SrPd₂In (R3̄m)
functional: r2SCAN meta-GGA
density of states N(E) averaged over approximately EF ± 0.2 eV: 0.470 states/eV per atom
average electron speed at the Fermi level: 7.106 10⁵ m/s
Drude plasma energy ħω_p averaged over directions: 6.117 eV
ab-plane unscreened plasma frequency: 6.945 eV
intraband plasma energy for polarisation parallel to the c axis: 3.974 eV
orientation-averaged ρλ product: 11.81 10⁻¹⁶ Ω m²

HfTaCSb (P6̄m2)
functional: PET-OMat-S (machine-learned potential)
compression modulus: 157 GPa

LaPtP (I4₁md)
functional: vdW-DF-cx
mean atomic volume: 21.0 Å³ per atom

Sc2IrPd (P4/mmm)
functional: HSE06 hybrid DFT
formation energy from the elements: -1.15 eV atom⁻¹

CaSbN (P2₁/m)
functional: PET-OMAD-S (machine-learned potential)
formation energy from the elements: -0.65 eV atom⁻¹

HfOsCoGa (F4̄3m)
functional: r2SCAN meta-GGA
density of states N(E) averaged over approximately EF ± 0.2 eV: 0.216 states/eV per atom
average electron speed at the Fermi level: 2.166 10⁵ m/s

HfMoSn₂S₈ (C2/m)
functional: r2SCAN meta-GGA
softest optical mode frequency at q = 0 (negative if unstable): -85.66 cm⁻¹

C54 TiSi2 (Fddd), -2.4% biaxial strain in the (001) plane
functional: r2SCAN meta-GGA
softest optical mode frequency at q = 0 (negative if unstable): 202.3 cm⁻¹

HfCu₃S₄ (P4̄3m)
functional: r2SCAN meta-GGA
mean atomic volume: 21.2 Å³ per atom

BaSr3S4 (P4/mmm)
functional: r2SCAN meta-GGA
remark: without LO-TO splitting
highest phonon wavenumber at q = 0 (without LO–TO splitting): 256 cm⁻¹

NbSnS₂Se₂ (P3̄m1)
functional: vdW-DF3-opt1
density of states N(E) averaged over approximately EF ± 0.2 eV: 0.369 states/eV per atom

Rb₂NaZnF₆ (Fm3̄m), in the unit cell of K₂NaZnF₆
functional: HSE06 hybrid DFT
remark: without LO-TO splitting
highest phonon wavenumber at q = 0 (without LO–TO splitting): 462 cm⁻¹

Zr₄CuZn (P4/mmm)
functional: HSE06 hybrid DFT
density of states N(E) averaged over approximately EF ± 0.2 eV: 0.643 states/eV per atom

half-Heusler LiZnAs (F4̄3m)
functional: DFT (PBEsol)
density ρ: 4.805 g/cm^3
average nearest-neighbor distance: 2.547 angstrom
lattice parameter a: 5.882 angstrom
average distance from the As site to its 8 nearest neighbors: 2.547 angstrom
experimental value: density 4.58 g/cm³ (zincblende), a = 5.94 Å (powder)

Mn5As (Cmmm), on the lattice of Co5As
functional: DFT (PBEsol)
remark: doubtful
average nearest-neighbor distance: 2.405 angstrom
average distance from the Mn site to its 12 nearest neighbors: 2.471 angstrom

AgRhGeS₄ (Imma)
functional: PET-OMAD-S (machine-learned potential)
formation energy from the elements: -0.45 eV atom⁻¹

FeCoNi (I4mm)
functional: DFT (PBEsol)
density ρ: 8.987 g/cm^3
average nearest-neighbor distance: 2.451 angstrom
lattice parameter a: 2.455 angstrom
unit-cell edge length c: 10.63 angstrom
average distance from the Co site to its 12 nearest neighbors: 2.469 angstrom

PtNi5 (P4/mmm), on the lattice of CoNi5
functional: r2SCAN meta-GGA
average nearest-neighbor distance: 2.413 angstrom
average distance from the Pt site to its 12 nearest neighbors: 2.547 angstrom

LaNaOTe (P4/nmm)
functional: DFT (PBEsol)
C33: 77.61 GPa
C44: 26.25 GPa
Poisson's ratio νH in the Hill approximation: 0.270
isotropic aggregate VP: 4.133 km/s
transverse wave speed cT in a polycrystalline solid: 2.321 km/s
θD from the mean sound velocity: 269.4 K

Ga5B3As8 (R3m)
functional: r2SCAN0
calculated band-gap energy: 1.65 eV

Hf2N2S (P63/mmc)
functional: DFT (PBEsol)
calculated band-gap energy: 0.80 eV

2H-WSe₂, uniaxial [112̄0] strain of +3%
functional: r2SCAN+D3(BJ)
softest optical mode frequency at q = 0 (negative if unstable): 21.44 cm⁻¹
directionally averaged lattice thermal conductivity κL at room temperature: 36.63 W m⁻¹ K⁻¹
300 K lattice thermal conductivity (LTC) transverse to the c axis: 53.77 W m⁻¹ K⁻¹
lattice thermal conductivity κL along c at room temperature: 2.351 W m⁻¹ K⁻¹
average lattice thermal conductivity of the isotopically pure crystal at room temperature: 39.30 W m⁻¹ K⁻¹
experimental value: unstrained WSe2 (P63/mmc): thermal conductivity 2.45 W/(m K) (along c, 295 K, time-domain thermoreflectance), thermal conductivity 40 W/(m K) (in the basal plane, 295 K, time-domain thermoreflectance), thermal conductivity 2 W/(m K) (along c, bulk)

InSb₂S (P1̄)
functional: DFT (PBEsol)
compression modulus: 26 GPa

Mo₃As₂P (R32)
functional: DFT (PBEsol)
isotropic aggregate VP: 6.654 km/s
transverse wave speed cT in a polycrystalline solid: 3.790 km/s
θD from the mean sound velocity: 505.5 K